Computed values

simple cubic Bi (2 GPa) was studied in r2SCAN+rVV10, where its volume equals 32.9 Å^3/atom. Experiment gives Bi (R-3m) at ambient pressure a volume of 34.99 Å³/atom (4 K, diffraction).
Mg10GeBi (C2) (under biaxial strain of +0.8% in the (001) plane) was studied in DFT-r2SCAN, where its density of states N(E) averaged over approximately E_F ± 0.4 eV equals 0.415 states/eV per atom.
Within DFT-PBE, Ti (Fm-3m) is found to have a c44 of 58.62 GPa.
Within DFT-PBE, GaPtOsMn (R3m) (+1.5% [0001] uniaxial strain) is found to have a volume of 14.4 Å^3/atom.
CoRu (P4/mmm) was studied in DFT-PBE (remark: doubtful), where its magnetic moment equals 0.31 μB/atom.
monoclinic NaOH (+3% strain along the [010] axis, no transverse cell relaxation) was studied in GW (G₀W₀@PBE), where its calculated band gap equals 5.79 eV.
Within PBE+D3(BJ), SnPbPAs (R3m) (in the PbSnPSb lattice) is found to have a frequency of the lowest Γ-point optical mode (negative values denote imaginary frequencies) of 35.72 cm^-1.
Within DFT-PBEsol, TaGe2 (P6222) is found to have a density of states N(E) averaged over approximately E_F ± 0.2 eV of 0.380 states/eV per atom.
Pb3Mg (Pm-3m) was studied in LDA (VWN)+SOC, where its calculated band gap equals 0.00 eV.
Al3GaN4 (P-43m) was studied in GW (G₀W₀@PBE), where its calculated lowest direct bandgap equals 4.723 eV. In the lab, Al0.75Ga0.25N (alloy, wurtzite, P63mc) shows a band gap of 5.25 eV (film, 300 K, deep-UV photoluminescence).
SnSi4C5 (R3m) (6 GPa) was studied in DFT-PBE, where its volume equals 11.3 Å^3/atom.
GaAuSTe (Pm) was studied in DFT-PBE, where its average nearest-neighbor distance at the 4-coordinate Au site equals 2.757 Å.
ZrO2 (P42/nmc) (+2.4% biaxial strain in the (001) plane) was studied in DFT-PBEsol, where its volume equals 11.5 Å^3/atom. As measured, unstrained ZrO2 (P42/nmc) has a volume of 11.13 Å³/atom (diffraction).
Within DFT-r2SCAN, InB2N3 (Cmc21) (under biaxial strain of +0.75% in the (100) plane) is found to have a strain-induced change in total energy of 2.187 meV/atom and an avg. in-plane stress (+ = tension) of 5.446 GPa.
Fe4HfSc (F-43m) (under biaxial strain of +3% in the (110) plane, other dimensions fixed) was studied in DFT-PBEsol, where its magnetic moment equals 1.02 μB/atom.
Within DFT-PBE, Au2MnLa (P4/mmm) (under biaxial strain of +2% in the (001) plane, other dimensions fixed) is found to have a density of states N(E) averaged over approximately E_F ± 0.2 eV of 0.698 states/eV per atom, an average Fermi velocity of 4.185 10⁵ m/s, an electron spin polarization in an energy window around E_F of -27.45 % and a largest single-site spin moment (m_max) of 3.998 μ_B.
Within PET-OMat-S+D3(BJ) (machine-learned potential), Ga2AsSb (P3m1) is found to have a shear modulus (VRH average) of 30.20 GPa, a Young's modulus (Voigt–Reuss–Hill average) of 76.98 GPa, a c11 of 101.0 GPa, a c12 of 41.86 GPa, a c13 of 25.40 GPa and a c33 of 125.2 GPa.
Within DFT-PBE, PtCoFe6 (Amm2) is found to have a density of states N(E) averaged over approximately E_F ± 0.2 eV of 0.628 states/eV per atom, an electron spin polarization in an energy window around E_F of -40.27 % and a largest single-site spin moment (m_max) of 2.700 μ_B.
Within DFT (LDA), HfZr2NbSe8 (Pmm2) (remark: doubtful) is found to have a density of states N(E) averaged over approximately E_F ± 0.4 eV of 0.392 states/eV per atom.
Zn3MgS3Se (R3m) (+1.5% strain along the [1-100] axis, no transverse cell relaxation) was studied in mBJ, where its calculated band gap equals 3.11 eV.
W2TeS6O3 (Cmmm) was studied in PET-OMat-S (machine-learned potential), where its frequency of the lowest Γ-point optical mode (negative values denote imaginary frequencies) equals -110.5 cm^-1.
Within DFT-PBE, Sn2Hg2Ca3Sr (P-4m2) (+3% [001] uniaxial strain) (remark: doubtful) is found to have a strain-induced change in total energy of 5.067 meV/atom.
Within DFT-PBE, Nb3V3As2 (R32) is found to have a frequency of the lowest Γ-point optical mode (negative values denote imaginary frequencies) of 133.2 cm^-1.
Within HSE06@PBE, Cd3Ga2SiO8 (Cm) is found to have a calculated lowest direct bandgap of 2.314 eV.